Compound, Space group, Case, Functional, Remark, Result, experiment
rhombohedral Co7Mo3W3, R3m, +2% uniaxial strain parallel to [0001], DFT-PBE, -, electronic density of states near the Fermi level (within about 0.4 eV) 1.155 states/eV per atom; spin polarization near E_F -4.90 %; highest spin magnetic moment among all atomic sites 0.884 Bohr magnetons, -
WSeTe, -, "two-dimensional (2D) nanosheet, isotropic in-plane strain of +1%", HSE06@PBE, doubtful, valence band maximum below the vacuum level 4.74 eV, -
trigonal ordered Al0.5Ga0.5As, P-3m1, -, SevenNet-0 (machine-learned potential), doubtful: it includes the strain energy of another functional's geometry, E_form -0.02 eV per atom, -
rutile hafnium oxide, -, -, r²SCAN+rVV10, -, cell volume per atom 12.3 A^3/atom, HfO2 (P21/c): volume 11.53 Å³/atom (diffraction)
tetragonal ordered Sn0.2Si0.8C, I-4m2, +1.5% (001) biaxial strain, DFT-PBE, -, unit-cell edge length a 3.235 angstrom; c-axis lattice parameter 22.45 angstrom; theoretical density 4.114 g/cm3; mean nearest-neighbor separation 1.947 angstrom; shortest C nearest-neighbour distance 1.913 angstrom; d_max from C to its first coordination shell 2.144 angstrom, -
AgNO3, R3m, -, DFT-r2SCAN, -, direction-averaged hole mass m_h (harmonic mean) 2.145 m0, -
hexagonal phosphorus pentafluoride, P63/mmc, shear strain of +6.75% between the [1-100] and [0001] directions, PBEsol+D3(BJ), -, strain energy per atom 0.629 meV per atom; shearing stress 0.248 GPa, -
Mg2TiGeO6, R3, at 20 GPa, PET-OMat-S (machine-learned potential), -, cell volume per atom 9.3 A^3/atom, -
tetragonal Sc2O2Se, I4/mmm, -, WC, -, cell volume per atom 14.4 A^3/atom, -
orthorhombic ZnNiMg, Imma, under 6 GPa, DFT-PBEsol, -, d_max from Ni to its first coordination shell 2.857 angstrom; (V − V_0)/V_0 -4.843 %, -
tetragonal In2GaPAs2, I-4m2, -, PET-MAD-S 1.6 (machine-learned potential), without LO-TO splitting, top zone-centre optical mode 310 cm^-1, -
alpha-cristobalite-like carbon dioxide, -, -, HSE06@PBE, -, computed band gap E_g 9.07 eV, -